Calculated properties

K5Ni2O6 (#12) | r2SCAN | formation energy -1.30 eV/atom
NbPb8Se (#164) | r2SCAN | calculated band gap 0.00 eV
V3O5 (Cc) | r²SCAN+U | lead of parallel spins over the best other order -5.5 meV per magnetic atom
LiMgMn2Te4 (#121) | PBE | formation energy -0.41 eV/atom
Ni3Be2Ga (#123) | r2SCAN | calculated band gap 0.00 eV
TlAuS (#62) | r²SCAN+rVV10 | calculated least direct gap 1.18 eV
zinc-blende AlAs | r2SCAN | calculated least direct gap 2.63 eV [measured: smallest direct gap 2.9 eV (zinc blende, photoresponse of surface barrier contact)]
LiCoSi (P4/nmm) | PBEsol | volume 13.7 Å³/atom
LuB3O6 (P63) | PBE | volume 9.1 Å³/atom
Li7YbBi3 (#107) | r²SCAN+rVV10 | shear modulus 23.9 GPa | Young's modulus 57 GPa
Rb3Fe2Br2Cl7 (#12), transition: Néel | r²SCAN+U+rVV10 fit to orders, mean field | mean-field Néel temperature by the fit to orders 338 K
half-Heusler MnNiSb (#216) | PBE | volume 17.2 Å³/atom [measured: volume 17.16 Å³/atom (diffraction)]
SrMg(CO3)2 (#155) | r2SCAN | density 3.33 g/cm³ | cohesive energy 5.88 eV/atom
MnIrGe (#62) | r2SCAN | shear modulus 59 GPa | Young's modulus 156 GPa
Na7Ca4Bi5 (#82) | HSE06 | calculated band gap 1.26 eV
Mg2CoRh5B2 (#127) | r2SCAN | largest atomic moment 2.32 μB | magnetisation 0.30 T | size of the spin polarisation at Fermi level 26 % | lead of parallel spins over the best other order 7 meV per magnetic atom
EuGa2 (#74) | PBE | magnetic moment 2.36 μB/atom
Rb3CuC4 (#166) | DD-r²SCANH with spin-orbit coupling | excess of the least direct gap over the band gap by DD-r2SCANH 0.08 eV
HgTaOF4 (#2) | r²SCAN+rVV10 | formation energy -2.83 eV/atom
PbMg(TeO3)2 (#148) | r2SCAN | magnetic moment 0.00 μB/atom
KMnO2 (#12) | PBEsol | magnetic moment 0.00 μB/atom
Zr2Pd3CuIn2 (#160) | r2SCAN | bulk modulus 145 GPa
Ru2TaSn (#139) | r2SCAN | calculated band gap 0.00 eV
NaLi2AlH6 (R3) | r2SCAN | formation energy -0.31 eV/atom
MnGaSb2O6 (P-1) | HSE06 | calculated least direct gap 3.00 eV
RbGeTaS5 (#2) | r²SCAN+rVV10 | density 4.19 g/cm³ | energy above competing phases -19 meV/atom | cohesive energy 4.58 eV/atom [measured: RbGeTaS5 (triclinic): density 4.149 g/cm³ (calculated from X-ray cell)]
SmMnCoSi2 (#119) | PBEsol | bulk modulus 140 GPa
Cs2MnCrCl6 (#139) | r²SCAN+U+rVV10 | largest atomic moment 4.41 μB | magnetisation 0.00 T | lead of parallel spins over the best other order -3 meV per magnetic atom
Y3C4S (#139) | r2SCAN | bulk modulus 99 GPa
MnSO4 (#82) | r²SCAN+U | volume 17.4 Å³/atom [measured: MnSO4 (Cmcm): volume 12.09 Å³/atom (diffraction)]
RbTaB2O6 (Pmn21) | PBE | volume 14.6 Å³/atom
TlSnSbSe3 (P63) | r²SCAN+rVV10 | formation energy -0.37 eV/atom